DFT results

Task: estimate the DFT-LDA result for Co1 Si1 W1 (P3112).
Answer: volume 12 Å³ per atom

Task: estimate the DFT (PBE) result for BaYAgCuO5 (P4mm) (+1% biaxial strain in the (001) plane).
Answer: volume 14 Å³ per atom

Task: estimate the DFT (PBE) result for Ba1 O6 Sn1 Zr2 (Pmm2) (biaxially strained by -3.6% in the (010) plane).
Answer: volume 14 Å³ per atom

Q: What does MACE-MPA-0 (machine-learned potential) give for rhombohedral Sb (R-3m) (remark: doubtful: it relaxed to a cell whose proportions differ from the given one's by over 8%)?
A: The volume is 32 Å³ per atom.
Experimentally, it has a volume of 29.96 Å³/atom (4 K, diffraction).

Q: What does DFT-LDA give for zinc-blende GaN (+3% uniaxial deformation along [111])?
A: The volume is 11 Å³ per atom.
When unstrained GaN (P63mc) is measured, the volume is 11.52 Å³/atom (diffraction).

Q: What does PET-OMat-S (machine-learned potential) give for As3 Ga2 In1 (P3m1)?
A: The volume is 26 Å³ per atom.

Q: What does DFT-LDA give for Cu1 Te2 Y1 (P3m1)?
A: The volume is 27 Å³ per atom.

Task: estimate the MACE-MPA-0 (machine-learned potential) result for Cu2 Ge1 O4 Sn1 (P-3m1).
Answer: volume 14 Å³ per atom

Task: estimate the MACE-MPA-0 (machine-learned potential) result for K3 Nb1 S9 Ta2 (P4/mmm).
Answer: volume 23 Å³ per atom

Q: What does SevenNet-0 (machine-learned potential) give for C6 Nb5 Ta1 (P-6)?
A: The volume is 12 Å³ per atom.

Task: estimate the SevenNet-l3i5 (machine-learned potential) result for Mn1 O2 (P42nm) (biaxially strained by -1% in the (001) plane).
Answer: volume 10 Å³ per atom
Experiment gives unstrained Mn1 O2 (P42/mnm) a volume of 9.25 Å³/atom (diffraction).

Q: What does MACE-MPA-0 (machine-learned potential) give for Nb1 P1 (P63/mmc) (initial structure: wurtzite)?
A: The volume is 20 Å³ per atom.

Task: estimate the DFT (PBEsol) result for B2 AuZn (Pm-3m).
Answer: volume 15 Å³ per atom
Measurements on it find a volume of 16.23 Å³/atom (diffraction).

Q: What does DFT (PBEsol) give for Ge1 Si1 (P3m1) (biaxially strained by +1.5% in the (0001) plane)?
A: The volume is 22 Å³ per atom.

Task: estimate the rigid-ion Morse (force field) result for rhombohedral BaTiO3 (R3m) (biaxially strained by +1.5% in the (0001) plane) (remark: doubtful).
Answer: volume 13 Å³ per atom
Experiment gives unstrained BaTiO3 (R3m) a volume of 12.83 Å³/atom (diffraction).

Task: estimate the r²SCAN+D3(BJ) result for 2H-MoSSe (P63mc).
Answer: volume 19 Å³ per atom

Task: estimate the DFT (PBEsol) result for Ni10 Si3 Zn3 (Amm2) (biaxially strained by +1.5% in the (010) plane).
Answer: volume 11 Å³ per atom

Task: estimate the DFT (PBE) result for O6 Pb1 Sn2 Sr1 (I-42m).
Answer: volume 14 Å³ per atom

Q: What does DFT (PBE) give for Ni5 Sc1 (P6/mmm)?
A: The volume is 13 Å³ per atom.
Experimentally, Ni5 Sc1 (P6/mmm) has a volume of 12.34 Å³/atom (diffraction).

Task: estimate the CHGNet 0.3.0 (machine-learned potential) result for Al1 Ga1 In1 O6 Sc1 (R3) (+0.5% uniaxial deformation along [0001]).
Answer: volume 11 Å³ per atom

Task: estimate the BLYP result for Br3 Cl1 Na4 (Pm-3m).
Answer: volume 28 Å³ per atom

Q: What does r²SCAN+rVV10 give for C5 Ge1 Pb6 (P3m1)?
A: The volume is 20 Å³ per atom.

Task: estimate the revPBE result for bcc Ta.
Answer: volume 19 Å³ per atom
In the lab, Ta (Im-3m) shows a volume of 18.01 Å³/atom (diffraction).

Task: estimate the SevenNet-l3i5 (machine-learned potential) result for cubic Cu2Se.
Answer: volume 16 Å³ per atom
Experimentally, Cu2Se (F-43m) has a volume of 16.60 Å³/atom (diffraction).

Task: estimate the optB88-vdW result for Hf1 S2 Se2 Sn1 (P3m1) (biaxially strained by -1% in the (0001) plane).
Answer: volume 25 Å³ per atom

Q: What does rev-vdW-DF2 give for Ge2 In2 O5 (P-3m1)?
A: The volume is 14 Å³ per atom.

Q: What does rigid-ion Morse (force field) give for MgZn3O4 (R3m) (-1% biaxial strain in the (10-10) plane)?
A: The volume is 12 Å³ per atom.

Task: estimate the DFT-LDA result for Sn1 Te2 (P-3m1).
Answer: volume 30 Å³ per atom

Q: What does EAM (force field) give for Cu6 Pt1 (R-3m) (biaxially strained by -3% in the (0001) plane)?
A: The volume is 12 Å³ per atom.

Q: What does PET-OMAD-S+D3(BJ) (machine-learned potential) give for Ga1 In1 Te2 (R3m)?
A: The volume is 30 Å³ per atom.

Q: What does PBE+D3 give for Al1 In1 N2 (P3m1) (biaxially strained by -1% in the (0001) plane)?
A: The volume is 13 Å³ per atom.

Q: What does DFT (PBEsol) give for Cd2 I1 P1 (R3m)?
A: The volume is 31 Å³ per atom.